DFT (PBEsol) predicts that tetragonal LuSi2 [I4_1/amd] has a resistivity at 300 K of 33 μΩ cm.

In the lab, PdAu (alloy, Fm-3m) shows a resistivity of 23.53 μΩ cm (293 K, recommended value from a critical evaluation of measurements). r2SCAN meta-GGA predicts that trigonal PdAu [P-3m1] (remark: doubtful) has a resistivity at 300 K of 9 μΩ cm.

DFT (PBEsol) gives CaYSi2 [Amm2] a resistivity at 300 K of 32 μΩ cm.

DFT (PBEsol) gives MoPt2-type VPt2 [Immm] a resistivity at 300 K of 13 μΩ cm.

Experiment gives NiGe (Pnma) a resistivity of 22 μΩ cm (film, 295 K). DFT (PBEsol) gives orthorhombic NiGe a resistivity at 300 K of 10 μΩ cm.

DFT (PBEsol) gives tetragonal Ti2InAlC [P4/mmm] (constrained to the Sc2InAlC lattice) a resistivity at 300 K of 82 μΩ cm.

r2SCAN meta-GGA gives tetragonal Mg3AgCu2 [P4/mmm] a resistivity at 300 K of 4 μΩ cm.

r2SCAN meta-GGA gives trigonal TaMoInC [P-3m1] a resistivity at 300 K of 44 μΩ cm.

DFT (PBEsol) predicts that hexagonal LaAg5 [P6/mmm] has a resistivity at 300 K of 22 μΩ cm.

r2SCAN meta-GGA gives trigonal Ta4V2C3 [P3m1] a resistivity at 300 K of 25 μΩ cm.

DFT (PBEsol) predicts that tetragonal TiTa5Pt2 [P-4m2] has a resistivity at 300 K of 110 μΩ cm.

Experiment gives unstrained Au (Fm-3m) a resistivity of 2.35 μΩ cm (bulk). r2SCAN meta-GGA gives Au (-1.5% (111) biaxial strain) (remark: doubtful: the k-mesh, or the interpolation on it, may be too coarse) a resistivity at 300 K of 3 μΩ cm.